According to HLE17, B2 BaS (pressure: 3 GPa) has a directionally averaged hole effective mass (harmonic mean) of 0.564 m₀.
At the DFT (PBEsol) level, Rb2GeBr4 (space group I4/mmm) shows a directionally averaged hole effective mass (harmonic mean) of 0.140 m₀, a polycrystalline shear modulus in the Voigt-Reuss-Hill approximation of 7.93 GPa, an E_VRH of 20.82 GPa, an elastic stiffness constant C11 of 44.43 GPa and an elastic stiffness constant C12 of 4.64 GPa.
According to r2SCAN meta-GGA, B5PAs3Sb (space group No. 160) (+1% (0001) biaxial strain) has a directionally averaged hole effective mass (harmonic mean) of 0.271 m₀, an E_strain of 2.999 meV atom⁻¹ and an average in-plane stress (tensile positive) of 3.409 GPa.
At the DFT (PBEsol) level, TaVO5 (space group Pmc21) (remark: doubtful) shows a directionally averaged hole effective mass (harmonic mean) of 6.266 m₀.
At the r2SCAN meta-GGA level, AgBC4N4 (space group No. 215) (under uniaxial strain of -0.8% in the [001] direction) (remark: doubtful) shows a directionally averaged hole effective mass (harmonic mean) of 4.556 m₀.
At the HSEsol level, Fr3HI2 (space group P-3m1) (remark: doubtful) shows a directionally averaged hole effective mass (harmonic mean) of 6.692 m₀.
According to DFT (PBEsol), Hg3Mg5S7Se (space group No. 156) has a directionally averaged hole effective mass (harmonic mean) of 0.326 m₀.
According to r²SCAN+rVV10, C20H8F2Mn2O8S2 (space group No. 2) (remark: doubtful) has a directionally averaged hole effective mass (harmonic mean) of 4.175 m₀.
According to r2SCAN meta-GGA, Sr3Mg2Ag2Sb4 (space group P-3m1) has a directionally averaged hole effective mass (harmonic mean) of 0.124 m₀, a polycrystalline shear modulus in the Voigt-Reuss-Hill approximation of 29.84 GPa, an E_VRH of 73.37 GPa, an elastic stiffness constant C11 of 100.7 GPa and an elastic stiffness constant C12 of 34.36 GPa.
At the r²SCAN+D3(BJ) level, C4H6N2Se2Ge (space group No. 59) (remark: doubtful) shows a directionally averaged hole effective mass (harmonic mean) of 1.550 m₀.
At the MS0 level, C14H8N2Se3 (space group No. 29) (pressure: 4 GPa) shows a directionally averaged hole effective mass (harmonic mean) of 2.573 m₀.
According to r2SCAN meta-GGA, β-MgMoO4 (under uniaxial strain of +1.5% in the [100] direction) (remark: doubtful) has a directionally averaged hole effective mass (harmonic mean) of 2.922 m₀.
At the r2SCAN meta-GGA level, LaSn2BiO6 (space group R-3) (+0.5% uniaxial strain along [11-20]) (remark: doubtful) shows a directionally averaged hole effective mass (harmonic mean) of 1.587 m₀.
According to MS1, CaTe2O5 (space group No. 15) (remark: doubtful) has a directionally averaged hole effective mass (harmonic mean) of 1.903 m₀.
At the r2SCAN meta-GGA level, LaRhH6 (space group No. 166) shows a directionally averaged hole effective mass (harmonic mean) of 0.428 m₀, a polycrystalline shear modulus in the Voigt-Reuss-Hill approximation of 44.68 GPa, an E_VRH of 110.6 GPa, an elastic stiffness constant C11 of 146.5 GPa and an elastic stiffness constant C12 of 39.73 GPa.
According to TASK, CsKHgPb (space group No. 40) (remark: doubtful) has a directionally averaged hole effective mass (harmonic mean) of 1.577 m₀.
According to r2SCAN meta-GGA, PbMgSn2SeS3 (space group Cm) has a directionally averaged hole effective mass (harmonic mean) of 0.192 m₀.
According to DFT (PBEsol), Rb3ReO4 (space group No. 44) (remark: doubtful) has a directionally averaged hole effective mass (harmonic mean) of 3.231 m₀.
According to LMBJ, BaAlBO3F2 (space group No. 176) (remark: doubtful) has a directionally averaged hole effective mass (harmonic mean) of 6.275 m₀.
According to MS1, C30H18 (space group No. 14) (pressure: 4 GPa) has a directionally averaged hole effective mass (harmonic mean) of 0.893 m₀.
According to LAK, Ge2ZrSnO6 (space group P4/mmm) has a directionally averaged hole effective mass (harmonic mean) of 1.645 m₀.
At the DFT (PBEsol) level, LuCuO3 (space group Pbcm) shows a directionally averaged hole effective mass (harmonic mean) of 1.108 m₀ and a median ħω of optical transitions of 2.320 eV.
At the TPSS level, YLu2TaO7 (space group No. 63) shows a directionally averaged hole effective mass (harmonic mean) of 1.528 m₀.
At the LDA+SOC level, WS2 (space group No. 187) shows a directionally averaged hole effective mass (harmonic mean) of 0.924 m₀. Experiment gives WS2 (single layer, P63/mmc) a hole mass of 0.39 m_e (monolayer, film, 300 K, parabolic fit of ARPES bands).
At the DFT (PBEsol) level, Al2SnTe (space group No. 122) shows a directionally averaged hole effective mass (harmonic mean) of 0.178 m₀, a polycrystalline shear modulus in the Voigt-Reuss-Hill approximation of 23.14 GPa, an E_VRH of 59.33 GPa, an elastic stiffness constant C11 of 65.77 GPa and an elastic stiffness constant C12 of 36.38 GPa.
According to r2SCAN meta-GGA, double perovskite MgLa2GeO6 (remark: doubtful) has a directionally averaged hole effective mass (harmonic mean) of 1.681 m₀.
At the DFT-LDA level, Hf2Sn3S6Se4 (space group No. 156) (pressure: 2 GPa) shows a directionally averaged hole effective mass (harmonic mean) of 0.291 m₀.
According to r²SCAN+D3(BJ), Cu4CdHgCl8 (space group No. 38) has a directionally averaged hole effective mass (harmonic mean) of 1.432 m₀.
According to rev-vdW-DF2, N (space group No. 63) (pressure: 3 GPa) has a directionally averaged hole effective mass (harmonic mean) of 3.273 m₀.
According to r2SCAN meta-GGA, NiO (space group R-3m) (-0.75% uniaxial strain along [1-100]) (remark: doubtful) has a directionally averaged hole effective mass (harmonic mean) of 1.107 m₀. In experiments on unstrained NiO (rocksalt, Fm-3m), the hole mass is 6 m_e.
According to r2SCAN meta-GGA, delafossite LaCuO2 (space group R-3m) (-3% biaxial strain in the (11-20) plane) (remark: doubtful) has a directionally averaged hole effective mass (harmonic mean) of 1.899 m₀.
At the TM level, PbCd3S4 (space group No. 6) (+1.5% (001) biaxial strain) (remark: doubtful: it relaxed to a cell whose proportions differ from the given one's by over 8%) shows a directionally averaged hole effective mass (harmonic mean) of 0.968 m₀, an E_strain of 2.475 meV atom⁻¹ and an average in-plane stress (tensile positive) of 1.093 GPa.